cubic Ti3Ru in Fm-3m, no. 225; DFT-PBEsol; density ρ 6.75 g cm⁻³; density of states at the Fermi level 1.38 per eV per atom
hexagonal Re4Ir5Zn in P-6m2, no. 187; DFT-PBE; formation enthalpy -0.20 eV/atom
β-Cu2HgI4; DFT-HSE06; computed direct band gap 1.80 eV [observed: Cu2HgI4 (I-42m): band gap 1.96 eV (film, optical measurement)]
orthorhombic Th2N2Te3 in Immm, no. 71; r2SCAN+rVV10; net spin moment 0.00 μ_B/atom
Li14Ba2Pt3 in R-3m; DFT-r2SCAN; formation enthalpy -0.28 eV/atom
rhombohedral MnSn2Te2I2 in R-3m, no. 166; r2SCAN+rVV10; largest site-resolved magnetic moment 4.47 Bohr magnetons; magnetization 0.00 T; min(E_non-FM) − E_FM -2.9 meV per magnetic atom
monoclinic CsAg3S2 in C2/m, no. 12; DFT-PBE; mean atomic volume 25.2 A^3/atom [observed: volume 24.09 Å³/atom (diffraction)]
monoclinic PdICl in Pc, no. 7; rev-vdW-DF2; density ρ 5.53 g cm⁻³; E_compound − E_competing phases 23 meV atom⁻¹
tetragonal Cu3VO4 in I-42m, no. 121; DFT-r2SCAN; density ρ 5.53 g cm⁻³; E_compound − E_competing phases 50 meV atom⁻¹; cohesive energy E_c 4.81 eV/atom
rhombohedral Co2S3 in R3, no. 146; DFT-r2SCAN; computed bandgap 0.00 eV
Sillén X1 phase BaBiO2Br; HSEsol; mean atomic volume 22.4 A^3/atom
cubic Ca4Mg12ZrAl12 in I-43m, no. 217; DFT-r2SCAN; density ρ 2.41 g cm⁻³; E_compound − E_competing phases 62 meV atom⁻¹; cohesive energy E_c 2.84 eV/atom; density of states at the Fermi level 0.28 per eV per atom